DFT results

- W3MoTe4Se4 (P-6m2, No. 187): HSE06 computed Eg (direct) 0.64 eV, computed Eg (with SOC) 0.31 eV, computed lowest direct energy gap with spin–orbit effects 0.31 eV
- Cs2PaS3 (Cmcm): r2SCAN+rVV10 computed Eg (direct) 0.51 eV, computed Eg (with SOC) 0.35 eV
- C8H16Br4S2Te (P21/c): HSE06 computed Eg (direct) 2.64 eV, computed Eg (with SOC) 2.45 eV, computed lowest direct energy gap with spin–orbit effects 2.48 eV
- Sr3GeP4 (Pnma): HSE06 computed Eg (direct) 1.35 eV, computed Eg (with SOC) 1.32 eV
- orthorhombic CsCu5S3: HSE06 computed Eg (direct) 1.26 eV, computed Eg (with SOC) 1.24 eV; vs experiment: band gap = 1.41 eV (UV-vis diffuse reflectance)
- Cd4BeTe5 (I-4): GW (G₀W₀@r2SCAN) computed Eg (direct) 2.23 eV, QP weight at the VBM 0.78, renormalisation factor Z at the conduction-band minimum 0.80, computed Eg (with SOC) 1.96 eV, computed lowest direct energy gap with spin–orbit effects 1.96 eV
- NaAg(NO2)2 (Fdd2, No. 43): HSE06 computed Eg (direct) 3.93 eV, computed Eg (with SOC) 3.76 eV
- CaAc2VO6 (P21/c): HSE06 computed Eg (direct) 2.84 eV, computed Eg (with SOC) 2.82 eV
- In6PoO12 (R-3): HSE06 computed Eg (direct) 2.00 eV, computed Eg (with SOC) 2.02 eV, computed lowest direct energy gap with spin–orbit effects 2.02 eV
- RbVS3 (rubidium vanadium sulfide) (Cmc2_1, No. 36): HSE06 computed Eg (direct) 1.43 eV, computed Eg (with SOC) 1.43 eV
- C9H6Cd2Cl3N7 (P2_1, No. 4): HSE06 computed Eg (direct) 4.30 eV, computed Eg (with SOC) 4.26 eV
- ordered GeTe0.25Se0.75 (R3m, No. 160): GW (G₀W₀@HSE06) computed Eg (direct) 0.43 eV, QP weight at the VBM 0.77, renormalisation factor Z at the conduction-band minimum 0.78, computed Eg (with SOC) 0.33 eV, computed lowest direct energy gap with spin–orbit effects 0.38 eV